First-principles data

Q: What does DFT-PBEsol give for Sr5CdO6 in C2/m?
A: The formation energy from the elements is -2.5 eV/atom.

Q: What does PET-MAD-S 1.6 (machine-learned potential) give for ThSiSe in I4/mmm (remark: without LO-TO splitting)?
A: The highest-frequency Γ mode without LO–TO splitting is 285 cm-1.

Q: What does DFT-PBEsol give for FeHf₄ in I4/m (pressure: 6 GPa)?
A: The lattice constant a is 7.555 angstrom, the unit-cell parameter c is 3.150 angstrom, the density ρ is 14.22 g/cm3, the average distance from each atom to its closest neighbor is 2.668 angstrom and the average of the 12 shortest interatomic distances from the Hf site is 2.986 angstrom.

Task: estimate the PET-MAD-S 1.6 (machine-learned potential) result for half-Heusler SnRhTa (ε_biax = +3% in the (001) plane).
Answer: volume per atom 20 Å3/atom

Q: What does r2SCAN+rVV10 give for NiCu4 in I4/m (+1.2% biaxial strain in the (001) plane)?
A: The N(E) within ~0.2 eV of EF is 0.408 states/eV per atom, the energy relative to the unstrained structure is 1.486 meV/atom and the mean biaxial stress (tension positive) is 1.728 GPa.

Task: estimate the DFT-PBEsol result for Ag₇Pd in Fm3̄m (remark: without LO-TO splitting).
Answer: highest-frequency Γ mode without LO–TO splitting 188 cm-1

Task: estimate the DFT-PBEsol result for GaAgSrN in P4/nmm (with the lattice vectors of SrCuGaN).
Answer: calculated bandgap 0.0 eV

Task: estimate the DFT (r2SCAN) result for Zn₂TlKF₆ in Fm3̄m.
Answer: conduction-band effective mass 0.76 m_0

Task: estimate the DFT (LDA) result for SnSiO₄ in Cmmm (ε_biax = +3% in the (010) plane).
Answer: calculated lowest direct band-gap energy E_dir 1.427 eV

Q: What does SevenNet-l3i5 (machine-learned potential) give for RhPbCl₆ in R3̄m (with the lattice vectors of BaRhCl₆)?
A: The lowest optical phonon frequency at Γ (imaginary shown as negative) is -64.50 cm-1.

Task: estimate the DFT-PBEsol result for Pt3In in I4/mmm.
Answer: volume per atom 16 Å3/atom
In the lab, Pt3In (Pm-3m) shows a volume of 15.86 Å³/atom (diffraction).

Task: estimate the DFT (r2SCAN) result for ZrSnPtSe6 in Cm.
Answer: hole effective mass (harmonic mean over directions) 0.504 m_0